Calculated properties

Formula; Space group; Case; measured; Method; Remark; Result
K2MgZnF6; Fm-3m, #225; -; -; DFT (LDA); -; mean atomic volume 12.2 Å^3/atom
ZnCdSSe; Cm; -; Cd0.5Zn0.5S0.5Se0.5 (wurtzite, P63mc): band gap = 2.43 eV (film, 300 K, optical transmission); GW (G0W0@HSE06); -; calculated band gap 2.55 eV
Ba4ZnAl; P4/mmm, #123; -; -; PET-OMat-S (machine-learned potential); -; bulk modulus B 14 GPa
Mg5CdS2Se4; P1, #1; -; -; DFT-PBEsol; -; "orientationally averaged effective hole mass (harmonic average) 0.504 m0; Voigt–Reuss–Hill shear modulus 15.93 GPa; polycrystalline Young's modulus (Hill) 43.30 GPa; Voigt-Reuss-Hill Poisson ratio ν_VRH 0.359; longitudinal wave velocity of the polycrystalline aggregate 4.639 km s⁻¹"
Al6P3As2Sb; P-4m2, #115; -; -; PET-MAD-S 1.6 (machine-learned potential); -; "lowest ω_opt(Γ) (< 0 if imaginary) 61.50 cm^-1; orientation-averaged phonon thermal conductivity at 300 K 33.45 W/(m K); lattice thermal conductivity κ_⊥ (normal to c) at 300 K 39.56 W/(m K); κ_ph ∥ c at 300 K 21.21 W/(m K); κ_l,avg (300 K, no isotope scattering) 33.74 W/(m K)"
NiAg2; I4/mmm, #139; -; -; DFT-HSE06; -; ΔE_f 0.27 eV atom⁻¹
Mg4SnGeO8; F-43m; -; -; SCAN0; -; calculated band gap 5.51 eV
NaLi3Cl4; Imm2, #44; -; -; DFT-PBEsol; -; "mean high-frequency relative permittivity 2.519; polarization-averaged long-wavelength refractive index 1.587"
SrClBr; R-3m; +1% biaxial strain in the (11-20) plane, other dimensions held; -; DFT-HSE06; -; calculated band gap 5.80 eV
CaMg2Ga2N4; Cm; -; -; AK13; -; "mean high-frequency relative permittivity 5.099; polarization-averaged long-wavelength refractive index 2.258"
B7NSb6; I-4m2; -; -; PET-OMat-S (machine-learned potential); -; lowest ω_opt(Γ) (< 0 if imaginary) -566.8 cm^-1
NBrCl; P-1, #2; -; -; r²SCAN+D3(BJ); -; mean atomic volume 27.2 Å^3/atom
ScZrN2; P4/mmm; -; -; LAK; -; calculated band gap 0.00 eV
TaTiRu4Rh2; P4/mmm, #123; -; -; BEEF-vdW; -; mean atomic volume 14.6 Å^3/atom
As3PTe6; Cm, #8; -; -; rVV10; -; ΔE_f 0.04 eV atom⁻¹
La3LuCu4O4; I4mm, #107; -; -; SevenNet-l3i5 (machine-learned potential); -; ΔE_f -1.78 eV atom⁻¹
Ga6AlAs7; R3m; -; -; DFT-r2SCAN; -; ΔE_f -0.48 eV atom⁻¹
WRuAl2; I4/mmm, #139; -; -; DFT-PBEsol; -; "directionally averaged resistivity–mean free path product 7.172 10⁻¹⁶ Ω m²; in-plane ρλ product 6.930 10⁻¹⁶ Ω m²; out-of-plane (c-axis) ρλ product 7.708 10⁻¹⁶ Ω m²; Voigt-Reuss-Hill Poisson ratio ν_VRH 0.364; longitudinal wave velocity of the polycrystalline aggregate 5.446 km s⁻¹; isotropic aggregate V_S 2.519 km s⁻¹"
LaY4; I4/m, #87; -; -; vdW-DF3-opt2; -; N(E) within ~0.2 eV of E_F 1.597 states/eV per atom
SiGeCl4; Pmn21; +2% biaxial strain in the (100) plane; -; rVV10; without LO-TO splitting; maximum zone-center phonon frequency (no LO-TO splitting) 570 cm^-1
Hf2Ir2BiSb; P-4m2, #115; -; -; DFT-PBEsol; doubtful: the gap is so narrow that the bands may be inverted; m_e* 0.06 m0
MnHgSeTe; P3m1; -; -; PET-OMat-S (machine-learned potential); not the ground state; mean atomic volume 31.0 Å^3/atom
SrMg2ZnGa; I4mm; -; -; PET-OMAD-S (machine-learned potential); -; lowest ω_opt(Γ) (< 0 if imaginary) 99.35 cm^-1
FrBrCl; C2/m, #12; P = 3 GPa; -; AK13; -; "mean high-frequency relative permittivity 3.323; polarization-averaged long-wavelength refractive index 1.823"